Simulation summary

As$_{2}$IrLaNi in Cmme, Cu atom occupying a Ni lattice site, 1 out of 6 / PBE / electronic density of states near the Fermi level (within about 0.4 eV) 0.495 states/eV per atom
CaGeH$_{2}$O$_{4}$ in I$\bar{4}$2d / WC / hole effective mass (harmonic mean over directions) 2.563 m₀
AgCsI$_{6}$RbSb in P4mm / LAK (remark: doubtful: the cell and its end members may not have kept one structure) / E$_{mix}$ (ref. Cs$_{2}$AgSbI$_{6}$ and Rb$_{2}$AgSbI$_{6}$, both P4/mmm) -1.160 meV/atom
NiCu2 in Fm-3m, (111) surface, 9.3 Å film / r2SCAN (remark: doubtful: it includes the strain energy of another functional's geometry) / surface energy σ 1.26 J m-2
MoVS4 in P-6m2, Bi substituting for Mo, 1 in 4 / PBE+D3(BJ) / substitution energy 6.25 eV
TiMoSi2 in Pmn21 / PBE (remark: doubtful: it includes the strain energy of another functional's geometry) / E$_{f}$ -0.51 eV/atom
FeKTe$_{2}$ in C2/c, Ni atom occupying a Fe lattice site, +3% biaxial strain in the (010) plane, 1/8 doping / r2SCAN / net spin magnetisation per cell 2 μB / maximum local spin moment 3.332 μB
Al$_{4}$CuRu in I422, neutral antisite Ru on the Cu sublattice, 24-atom supercell / PBE / electronic density of states near the Fermi level (within about 0.4 eV) 0.489 states/eV per atom
C$_{3}$Nb$_{2}$Ta in R32 / r2SCAN / E$_{f}$ -0.27 eV/atom
AlGaSb$_{2}$ in P3m1, neutral antisite Al on the Ga sublattice, 36-atom supercell / r2SCAN / mean radial shift ⟨Δr⟩ of the defect's first neighbours (negative if inward) 0.010 angstrom / maximum host-atom displacement 0.011 angstrom
PbS$_{2}$Ta in P6$_{3}$/mmc / PBE (remark: doubtful) / electronic density of states near the Fermi level (within about 0.4 eV) 0.329 states/eV per atom
AlN$_{4}$Sc$_{2}$Y in P2/m / PBE / ρ$_{calc}$ 4.632 g/cm^3 / ⟨d$_{NN}$⟩ 2.229 angstrom / cell length a 5.562 angstrom / unit cell dimension b 3.207 angstrom / c lattice constant 5.601 angstrom / β angle of the conventional unit cell 110.0 degrees
ClIn, (001) thin film, film thickness ~9 Å / PBEsol / cell length a 4.234 angstrom / unit cell dimension b 11.87 angstrom / ⟨d$_{NN}$⟩ 2.786 angstrom / thickness d from the bottommost to the topmost atom 6.320 angstrom
AsBa$_{2}$CSc in P$\bar{6}$m2, (11$\bar{2}$0) facet, 6.3 Å thick film / PBE / vacuum work function 2.78 eV
Hf2ZrTiN4 in P-1 / r2SCAN / electronic density of states near the Fermi level (within about 0.4 eV) 0.365 states/eV per atom
GaP, (110) facet, 7.7 Å thick film / PBE+SOC / ionization potential (IP) 5.38 eV; vs expt.: ionisation energy = 5.95 eV ((110) face)
BrRe$_{3}$Se$_{2}$Te$_{2}$ in P$\bar{1}$, atomically thin sheet, 2 monolayers / PBE / calculated minimum direct energy gap 0.955 eV
In2Si2O7 in C2/m, (110) surface, 5.2 Å film / HSE06@PBE / E$_{vac}$ − E$_{CBM}$ 4.87 eV
InGaSe2 in R3m / PET-MAD-S 1.6+D3(BJ) (machine-learned potential) / volume 26.7 Å^3/atom
GeSi2N4 in P21/m, neutral Cu interstitial, 28-atom cell, from the pure elements / PBE (remark: doubtful: it includes the strain energy of another functional's geometry) / E$_{form}$ 3.99 eV
W4GaS8 in F-43m, (001) surface, 14.7 Å film / PBE / ⟨d$_{NN}$⟩ 2.339 angstrom / z$_{max}$ − z$_{min}$ of the slab's atomic positions 12.58 angstrom / shortest nearest-neighbor distance 2.295 angstrom
Cd$_{3}$SeTe$_{2}$ in P3m1, neutral vacancy on the Cd sublattice (next to 4 Te), 24-atom host supercell, chemical potentials taken from the elemental phases / BLYP (remark: doubtful: it includes the strain energy of another functional's geometry) / E$_{form}$ 1.92 eV
GaInO$_{4}$Zn in R3m, (11$\bar{2}$0) facet, 4.9 Å thick film / LDA (remark: doubtful: the cells may differ in a second way, such as a distortion that only some of them made, so their differences needn't come from the stated change) / E$_{vac}$ − E$_{CBM}$ 4.92 eV
cubic Mg$_{2}$Sn, (110) facet, 11.9 Å thick film / PBEsol / surface energy σ 0.69 J m-2
C$_{2}$PbSi in P3m1, (11$\bar{2}$0) facet, 6.8 Å thick film / PET-OMat-S+D3(BJ) (machine-learned potential) / surface energy σ 1.33 J m-2
S$_{3}$Se$_{3}$Sn$_{2}$Ti in P3m1, Ga atom occupying a Sn lattice site (site 2 of 2), 1 out of 8 / SevenNet-0+D3(BJ) (machine-learned potential) / substitution energy -0.04 eV
GeHfO$_{4}$ in Cmmm / PBE / volume 11.3 Å^3/atom; vs expt.: GeHfO4 (I41/a): volume = 10.34 Å³/atom (diffraction)
GeBi2Te4 in R-3m, sheet, 1 layer / rVV10 / ionization potential (IP) 5.38 eV
S$_{4}$SnTi, atomically thin sheet / revPBE / ionization potential (IP) 6.35 eV
Ga$_{2}$LiRu, (110) thin film, thickness ≈ 11 Å, Ge substituted for the outermost Ga / PBE / electronic density of states near the Fermi level (within about 0.2 eV) 0.549 states/eV per atom
Al$_{4}$N$_{2}$PSb in Pm / r2SCAN / average distance between P and its 4 nearest neighbours 2.398 angstrom / average distance between Sb and its 4 nearest neighbours 2.592 angstrom
C$_{5}$Si$_{4}$Sn in P3m1, neutral vacancy on the C sublattice (site 4 of 5), 30-atom host supercell, chemical potentials taken from the elemental phases / PBE / E$_{form}$ 3.52 eV